compound & symmetry & system & observed & functional & remark & result \\
\hline
hexagonal Sc$_{6}$NiPt$_{3}$Cu$_{6}$ & #174 & at 6 GPa & - & DFT-PBEsol & - & density of states within about 0.4 eV of the Fermi energy 0.681 states/eV per atom \\
cubic MgZn$_{3}$Se$_{4}$ & #215 & - & - & DFT-r2SCAN & without LO-TO splitting & highest-frequency Γ mode without LO–TO splitting 303 1/cm \\
trigonal InAlPAs & #156 & +3% [1$\bar{1}$00] uniaxial strain, lateral dimensions fixed & - & DFT-PBEsol & - & electron effective mass m* 0.08 m0 \\
D019 MoIr$_{3}$ & - & uniaxial strain ε = +3% along [1$\bar{1}$00] & unstrained MoIr3 (P63/mmc): volume = 14.29 Å³/atom (diffraction) & DFT-HSE06 & - & cell volume per atom 14.4 Å3/atom \\
MgCdHgTe3 & C2221 & - & - & DFT-HSE06 & doubtful: differences from other cells or methods may come from unequal k-meshes, smearings or other settings & theoretical band-gap energy 1.43 eV \\
monoclinic Cu$_{4}$Zn$_{2}$SiGeS$_{8}$ & #5 & uniaxial strain ε = +1% along [010] & - & DFT-r2SCAN & - & hole conductivity effective mass (directional harmonic mean) 0.700 m0; energy relative to the unstrained structure 0.358 meV/atom; tension-positive uniaxial stress 0.656 GPa \\
rhombohedral Hf$_{4}$C$_{3}$O & #166 & - & - & SevenNet-0 (machine-learned potential) & without LO-TO splitting & highest-frequency Γ mode without LO–TO splitting 606 1/cm \\
trigonal Mg$_{2}$PbCl$_{6}$ & #162 & -1.5% (0001) biaxial strain & - & HSE06+BSE & - & E$_{b}$ (lowest direct exciton) 0.795 eV; energy of the lowest optically active exciton 4.468 eV; BSE refractive index at 589 nm 2.077 \\
rhombohedral Sn$_{5}$Si$_{8}$C & #160 & - & - & SevenNet-0 (machine-learned potential) & doubtful: it relaxed to a cell whose proportions differ from the given one's by over 8% & cell volume per atom 23.2 Å3/atom \\
monoclinic Au$_{2}$AgSn$_{6}$ & #12 & - & - & DFT-PBEsol & - & E$_{f}$ -0.10 eV per atom \\
Ni2AuCuIn2 & P-6m2 & - & - & DFT-HSE06 & without LO-TO splitting & highest-frequency Γ mode without LO–TO splitting 215 1/cm \\
orthorhombic Au$_{2}$CdSiS$_{2}$Se$_{2}$ & #42 & - & - & MACE-MPA-0 (machine-learned potential) & - & min. optical phonon freq. at Γ (imag. as negative) -27.20 1/cm \\
tetragonal Co$_{3}$Pt$_{2}$Pd$_{2}$Ni & #115 & - & - & PBEsol+SOC & - & net magnetization 0.98 μB/atom \\
monoclinic LaCoNiGa$_{5}$ & #12 & - & - & DFT-r2SCAN & - & density of states within about 0.4 eV of the Fermi energy 0.382 states/eV per atom; total-energy difference E − E(ordered Imm2) -2.420 meV/atom \\
monoclinic Ni$_{3}$Ag$_{2}$In & #5 & at 5 GPa & - & DFT-r2SCAN & - & density of states within about 0.2 eV of the Fermi energy 0.735 states/eV per atom \\
orthorhombic Co$_{3}$AlCu$_{3}$ & #44 & - & - & PET-OMat-S (machine-learned potential) & - & E$_{f}$ 0.03 eV per atom \\
monoclinic Pt$_{4}$S$_{5}$Te$_{3}$ & #6 & sheared by +4.5% between the [100] and [010] axes & - & DFT (LDA) & - & theoretical band-gap energy 0.00 eV \\
CrPd2Cu & Fmmm & - & - & MACE-MPA-0 (machine-learned potential) & - & Voigt–Reuss–Hill shear modulus 63.22 GPa; modulus of elasticity (Hill average) 164.8 GPa; highest Γ-point phonon frequency of the simulation cell 210.3 1/cm; ν$_{VRH}$ 0.304; polycrystalline P-wave velocity 4.868 km s⁻¹; polycrystalline transverse sound velocity 2.585 km s⁻¹ \\
tetragonal Hf$_{2}$Ti$_{2}$MoIr$_{3}$ & #119 & +0.5% (001) biaxial strain & - & DFT-PBEsol & doubtful: the average over energy may be far from the value at the Fermi level itself, and can even change the other way & density of states within about 0.2 eV of the Fermi energy 0.483 states/eV per atom \\
trigonal CsKTeF$_{6}$ & #149 & - & - & DFT-PBEsol & - & theoretical direct band gap 4.203 eV \\
orthorhombic MnVO$_{4}$ & #26 & - & - & DFT-PBEsol & - & density of states within about 0.4 eV of the Fermi energy 0.568 states/eV per atom; spin polarization near E$_{F}$ -8.92 %; highest spin magnetic moment among all atomic sites 2.549 Bohr magnetons \\
RuAsTe & P21 & - & - & DFT-r2SCAN & - & hole conductivity effective mass (directional harmonic mean) 0.817 m0 \\
Ga7AlP4As4 & R3m & - & - & BEEF-vdW & doubtful: it includes the strain energy of another functional's geometry & E$_{f}$ -0.39 eV per atom \\
triclinic CuFeBr$_{2}$I$_{2}$ & #1 & +2% (010) biaxial strain & - & WC & - & net magnetization 0.00 μB/atom \\
tetragonal LiNa$_{2}$VSe$_{4}$ & #121 & - & - & PET-OMat-S+D3(BJ) (machine-learned potential) & - & E$_{f}$ -0.83 eV per atom \\
monoclinic Ti$_{3}$TaNb$_{2}$GeSi$_{2}$ & #8 & - & - & DFT-r2SCAN & - & cell volume per atom 16.0 Å3/atom \\
cubic tin disulfide (SnS$_{2}$) & #227 & - & SnS2 (hexagonal, P-3m1): formation enthalpy = -153.6 kJ/mol, or -0.5307 eV/atom (298.15 K) & DFT-PBEsol & - & E$_{f}$ -0.57 eV per atom \\
beta-cristobalite SiO2 & I-42d & +2.4% biaxial strain in the (100) plane & unstrained SiO2 (P3121): volume = 12.62 Å³/atom (diffraction) & DFT-PBEsol & - & cell volume per atom 16.0 Å3/atom \\
rhombohedral ScSiO & #166 & - & - & evGW0@PBEsol & - & theoretical direct band gap 1.552 eV; median optical excitation energy 4.377 eV \\
monoclinic Sr$_{2}$RuCuZn$_{6}$ & #12 & - & - & PET-MAD-S 1.6 (machine-learned potential) & - & Voigt–Reuss–Hill shear modulus 21.41 GPa; modulus of elasticity (Hill average) 57.72 GPa; ν$_{VRH}$ 0.348; polycrystalline P-wave velocity 3.932 km s⁻¹; polycrystalline transverse sound velocity 1.897 km s⁻¹; Debye temperature (elastic) 232.2 K \\
hexagonal beryllium nitride (Be$_{3}$N$_{2}$) & #194 & +3% biaxial strain parallel to (0001), zero out-of-plane strain & - & rMS-RPBEl & - & hole conductivity effective mass (directional harmonic mean) 0.747 m0; energy relative to the unstrained structure 20.42 meV/atom; average in-plane stress (σ$_{xx}$ + σ$_{yy}$)/2 (tensile > 0) 15.08 GPa \\
hexagonal BaLiBi & #194 & - & - & DFT-r2SCAN & - & Debye temperature (elastic) 203.6 K \\